DFT (r2SCAN) run on PtPdSi2 (#26), (010)-oriented surface, d_slab = 18.0 Å finished: density of states within about 0.2 eV of the Fermi level = 0.412 states/eV per atom
MACE-MPA-0 (machine-learned potential) run on ordered Cd0.5Mg0.25Zn0.25S0.75Te0.25 (#6), In_{Cd} (next to 3 S and 1 Te), 1 out of 8 finished: substitution energy = 0.39 eV
PET-OMat-S (machine-learned potential) run on Mg2PCl (#160), Se_{Cl}, 1 in every 7, with +1.2% equibiaxial strain parallel to (0001) in the ordered crystal's frame finished: substitution energy = 0.75 eV
DFT (r2SCAN) run on Ti3MoAl8 (#44), Vac_{Ti}^{0} (site 1 of 3), 24-atom simulation cell, with respect to the elemental phases (remark: doubtful: it includes the strain energy of another functional's geometry) finished: defect formation energy = 2.09 eV
DFT-PBE run on MgCd2Zn3O6 (#156), Al_{Zn} (site 3 of 3), 11.1% Al-doped finished: lattice constant a = 3.369 Å, lattice constant c = 16.73 Å, mean distance from the doped site to its 4 nearest neighbours = 1.825 Å, change in volume per atom = -0.790 %
optB88-vdW run on NbS2Cl2 (#12) finished: volume = 21.8 Å³ per atom [measured: volume 21.90 Å³/atom (diffraction)]
DFT (r2SCAN) run on ordered Zr0.2Ti0.8N (#87) finished: density of states within about 0.4 eV of the Fermi level = 0.404 states/eV per atom
DFT (r2SCAN) run on wurtzite MgTe (P63mc), (11-20) surface, 9.1 Å film finished: ionization potential = 6.20 eV
DFT-PBEsol run on ScAlO3 (#161), (11-20)-oriented surface, d_slab = 5.1 Å finished: mean distance to the nearest neighbour = 1.877 Å, distance between the film's outermost nuclei = 4.150 Å, shortest distance between two atoms = 1.784 Å
DFT-PBEsol run on ordered Na0.5Li0.5NbO3 (#146), Li_{i}^{0}, 40-atom simulation cell, with respect to the elemental phases finished: defect formation energy = -0.77 eV
DFT-PBEsol run on Ge7C (#215), Vac_{Ge}^{0} (next to 4 Ge), germanium-rich, 32 atoms/cell finished: defect formation energy = 1.20 eV
DFT-PBE run on Au5Bi (R32) finished: density of states within about 0.4 eV of the Fermi level = 0.303 states/eV per atom